Calculated properties

DFT (PBE) run on double perovskite Ba₂YNbO₆, (110)-plane biaxial strain: +0.75% finished: mean atomic volume = 15.5 Å³ per atom [experiment: unstrained Ba2YNbO6 (Fm-3m): volume 14.99 Å³/atom (diffraction)]
PBE+D3(BJ) run on Sn₄S₃Se₅ in No. 8, Cm-ordered, unlike-pair fraction 54% finished: mean atomic volume = 24.5 Å³ per atom